Task: estimate the LDA result for C9H9ClO3 [No. 4] (at p = 1.5 GPa).
Answer: hole conductivity effective mass (directional harmonic mean) 2.084 m0

Q: What does PBEsol give for Al1 Nb3 Ru4 [No. 166] (remark: without LO-TO splitting)?
A: The highest phonon wavenumber at q = 0 (without LO–TO splitting) is 316 cm^-1.

Q: What does B3LYP give for C5H12Cl2N2Pd [No. 19] (at p = 3 GPa)?
A: The computed E_g is 4.00 eV.

Q: What does LAK give for Al2 Pd5 Y1 [No. 139] (at p = 15 GPa)?
A: The electronic density of states near the Fermi level (within about 0.2 eV) is 0.235 states/eV per atom.

Q: What does HSE06 give for Cu2CdSiSe2Te2 [C2] (on the lattice of Cu2CdSiS2Te2)?
A: The E_onset (α = 10 μm⁻¹) is 2.588 eV, the reflectivity at 589 nm is 28.74 %, the index of refraction n for 589 nm light is 3.302, the 589 nm extinction coefficient is 0.164, the index of refraction n for 193 nm light is 2.178 and the 193 nm extinction coefficient is 2.004.

Task: estimate the PBEsol result for Co2 Si3 Y3 [No. 12].
Answer: atomic volume 18.3 A^3/atom

Task: estimate the PBEsol result for O2 S2 Sn1 Sr2 [No. 12].
Answer: shear modulus (VRH average) 30.64 GPa, modulus of elasticity (Hill average) 79.42 GPa, ν_H 0.296, polycrystalline longitudinal sound velocity 4.733 km/s and polycrystalline transverse sound velocity 2.548 km/s

Task: estimate the PBEsol result for ZrNbW4Cr2N4 [I4mm] (+1.2% uniaxial strain along [001]).
Answer: atomic volume 11.6 A^3/atom

Q: What does PET-OMat-S (machine-learned potential) give for HfFe6Ge6 [P6/mmm] (-2.4% biaxial strain in the (10-10) plane, other dimensions held)?
A: The strain energy is 14.40 meV/atom and the average in-plane normal stress (+ tensile, − compressive) is -7.489 GPa.

Task: estimate the HSE06 result for Cd1 Ir1 Rh6 [No. 123] (remark: without LO-TO splitting).
Answer: highest phonon wavenumber at q = 0 (without LO–TO splitting) 238 cm^-1

Q: What does PBEsol give for Pb4ZnS2Se3 [R-3m] (remark: without LO-TO splitting)?
A: The highest phonon wavenumber at q = 0 (without LO–TO splitting) is 231 cm^-1.

Task: estimate the v2-sregTM result for Ca2 Co2 Cu1 O5 [No. 38].
Answer: maximum local spin moment 1.618 Bohr magnetons

Q: What does PBEsol+D3(BJ) give for calcium orthogermanate [No. 40] (remark: doubtful: it includes the strain energy of another functional's geometry)?
A: The ΔH_f is -2.63 eV atom⁻¹.

Task: estimate the r2SCAN+SOC result for MgScIr4 [F-43m] (-0.5% uniaxial strain along [111]).
Answer: electronic density of states near the Fermi level (within about 0.2 eV) 0.873 states/eV per atom

Q: What does HSE06 give for La1 Lu2 O7 Ta1 [No. 63]?
A: The E_onset (α = 10 μm⁻¹) is 5.914 eV, the reflectivity at 589 nm is 11.80 %, the index of refraction n for 589 nm light is 2.046, the 589 nm extinction coefficient is 0.000, the index of refraction n for 193 nm light is 2.787 and the 193 nm extinction coefficient is 0.550.

Task: estimate the r2SCAN result for W4CoAl3 [Cm] (on the lattice of Ti4CoAl3).
Answer: electronic density of states near the Fermi level (within about 0.2 eV) 0.530 states/eV per atom, spin polarization near the Fermi level 2.32 % and maximum local spin moment 1.687 Bohr magnetons

Q: What does r2SCAN+D3(BJ) give for C8H6N2O2Se4 [No. 2]?
A: The atomic volume is 13.1 A^3/atom.

Task: estimate the PBEsol result for Ge1 Mg2 O6 Si1 [No. 1] (+0.75% uniaxial deformation along [001]) (remark: doubtful: it relaxed to a cell whose proportions differ from the given one's by over 8%).
Answer: atomic volume 10.7 A^3/atom

Task: estimate the rVV10 result for CH3GeNO [Pnma] (at 6 GPa).
Answer: computed E_g^dir 4.585 eV

Q: What does GFN1-xTB (tight binding) give for Ge1 Si5 [No. 164] (remark: without LO-TO splitting)?
A: The highest phonon wavenumber at q = 0 (without LO–TO splitting) is 445 cm^-1.

When ZnY (Pm-3m) is measured, the C44 is 47.3 GPa (single crystal, single-crystal measurement) and the Debye temperature is 306.8 K (single crystal, from elastic constants, single-crystal elastic constants).
Q: What does optB88-vdW give for B2 ZnY [No. 221]?
A: The elastic tensor component C44 is 41.41 GPa, the ν_H is 0.279, the polycrystalline longitudinal sound velocity is 4.330 km/s, the polycrystalline transverse sound velocity is 2.399 km/s and the Debye temperature Θ_D from the average sound velocity is 280.7 K.

Q: What does EAM (force field) give for Co1 Ta1 [No. 221] ((001) plane strained biaxially by -1%) (remark: not the ground state)?
A: The atomic volume is 14.2 A^3/atom.

Q: What does PBEsol+DMFT give for Cr1 Mn3 Mo4 [No. 123] ((001) plane strained biaxially by +1%)?
A: The largest screened d-shell local moment in the paramagnetic phase is 1.454 Bohr magnetons, the largest instantaneous d-shell magnetic moment is 2.385 Bohr magnetons and the quasiparticle mass renormalisation is 2.388.

Q: What does MACE-MPA-0 (machine-learned potential) give for Cu1 O1 Sb1 Th1 [No. 129]?
A: The atomic volume is 19.2 A^3/atom.

Task: estimate the r2SCAN result for KGeO [I4/mmm] (on the lattice of RbGeO).
Answer: electronic density of states near the Fermi level (within about 0.2 eV) 0.264 states/eV per atom

Task: estimate the r2SCAN+D3(BJ) result for CH3SiNO [Pnma] (at 4 GPa).
Answer: longest center-to-vertex distance in the N coordination polyhedron 1.189 Å and ΔV/V -18.75 %

Experimentally, C5H13Cl3N2Zn (P21) at ambient pressure has a volume of 11.21 Å³/atom (293 K, diffraction).
Task: estimate the r2SCAN+D3(BJ) result for C5H13Cl3N2Zn [No. 4] (at p = 6 GPa).
Answer: atomic volume 8.7 A^3/atom

Task: estimate the r2SCAN result for Mg2 Pb2 Se1 Te3 [No. 115].
Answer: electron band mass 0.75 m0

Q: What does PBEsol give for MgPt5Sn [P4/mmm]?
A: The elastic tensor component C33 is 257.2 GPa, the elastic tensor component C44 is 83.74 GPa, the ν_H is 0.325, the polycrystalline longitudinal sound velocity is 4.270 km/s, the polycrystalline transverse sound velocity is 2.172 km/s and the Debye temperature Θ_D from the average sound velocity is 283.2 K.

Task: estimate the HSE06 result for PdAgCuSe4 [Imma] (remark: doubtful: it includes the strain energy of another functional's geometry).
Answer: ΔH_f -0.13 eV atom⁻¹

Task: estimate the PET-OMat-S (machine-learned potential) result for Co2 Hf1 Mg1 [No. 225].
Answer: shear modulus (VRH average) 72.79 GPa, modulus of elasticity (Hill average) 185.4 GPa, elastic tensor component C11 225.4 GPa, elastic tensor component C12 91.68 GPa, elastic tensor component C44 77.06 GPa and ν_H 0.273

Q: What does r2SCAN give for Zr3Pt4As4 [I-42m]?
A: The atomic volume is 20.8 A^3/atom.